crystal, symmetry, system, theory, result, experiment
orthorhombic KFeOSe, Ima2, -, DFT-r2SCAN, cell volume per atom 22.0 Å³/atom, -
cubic BaF2, Fm-3m, -, the RPA on the volume (on PBE's orbitals), RPA atomic volume 19.83 Å³/atom, volume 19.86 Å³/atom (diffraction)
rhombohedral YCmBr6, R3, -, r2SCAN+rVV10, computed energy gap 3.38 eV, -
monoclinic CsO3, P21/c, -, DFT-r2SCAN, ΔEf -0.68 eV/atom, -
orthorhombic MgNiSi2, Cmcm, -, DFT-r2SCAN, bulk modulus B 110 GPa, -
Y2ScIn3, P-3m1, -, DFT-PBE, bulk modulus B 59 GPa, -
2H-BaCoO3, -, "double counting: following, kelvin: 600", PBEsol+DMFT at 600 K, "proportion of states on the magnetic ions at the poorer edge of the DMFT band gap, defined as 0 if the gap is absent or set by a broad band 0.0 %", -
Sr2Cu3Ga, P6/mmm, -, DFT-r2SCAN, net magnetic moment μ 0.00 μ_B/atom, -
tetragonal NaBF4, I41/amd, -, DFT-PBE, ρ 2.44 g/cm3; formation energy ΔEcp relative to the most competing phases 12 meV atom⁻¹; crystal binding energy relative to isolated atoms 4.93 eV/atom, "NaBF4 (orthorhombic, Cmcm): density 2.47 g/cm³"
monoclinic Li7Si2O6(AsO4), C2, -, DFT-r2SCAN, net magnetic moment μ 0.00 μ_B/atom, -
trigonal Cu2MgSe2, P-3m1, -, r2SCANh, computed energy gap 1.62 eV, -
L10 CuAu, -, -, DFT-r2SCAN, ρ 14.89 g/cm3; formation energy ΔEcp relative to the most competing phases -8 meV atom⁻¹; crystal binding energy relative to isolated atoms 3.71 eV/atom; DOS at the Fermi level 0.28 per eV per atom, "CuAu (tetra-auricupride, P4/mmm): density 15.03 g/cm³"
Zr2AgCd, Fm-3m, -, DFT-PBE, maximum local moment m_max 0.14 μ_B; saturation magnetisation μ_0M_s 0.07 T; spin polarization ratio at the Fermi energy (absolute value) 34 %; energy of the lowest non-ferromagnetic order relative to the ferromagnetic state 1 meV per magnetic atom, -
monoclinic Eu2BS3Br, P21/m, -, r2SCAN+rVV10, net magnetic moment μ 2.00 μ_B/atom, -
hexagonal ReO3, P63/mmc, -, DFT-PBE, ΔEf -1.20 eV/atom, ReO3 (Pm-3m): formation enthalpy -605 kJ/mol
tetragonal LaLuSb, I4/mmm, -, DFT-r2SCAN, maximum local moment m_max 0.29 μ_B; saturation magnetisation μ_0M_s 0.00 T; spin polarization ratio at the Fermi energy (absolute value) 0.0 %; energy of the lowest non-ferromagnetic order relative to the ferromagnetic state -7 meV per magnetic atom, -